When unstrained CdS (phase not stated) is measured, the hole mass is 0.8 m_e (weighted average). According to DFT (PBE), zincblende CdS [F4̄3m, no. 216] (-3% biaxial strain in the (111) plane) has a reciprocal of the direction-averaged inverse hole effective mass of 0.297 m0, a strain energy per atom of 14.15 meV/atom and an average in-plane stress (tensile positive) of -2.881 GPa.
According to DFT (PBEsol), Ga₄As₃P [Cm, no. 8] (-3% biaxial strain in the (001) plane, other dimensions held) has a reciprocal of the direction-averaged inverse hole effective mass of 0.177 m0, a strain energy per atom of 23.89 meV/atom and an average in-plane stress (tensile positive) of -6.020 GPa.
At the rVV10+U level, Zn₂SnGeO₆ [R3, no. 146] (+2% biaxial strain in the (0001) plane, other dimensions held) shows a calculated electronic band gap of 1.48 eV.
When RbAuBr4 (P21/c) is measured, the volume is 33.87 Å³/atom (diffraction). At the PET-OMat-S (machine-learned potential) level, RbAuBr₄ [P2₁/c, no. 14] shows a V/N of 37.6 Å³/atom.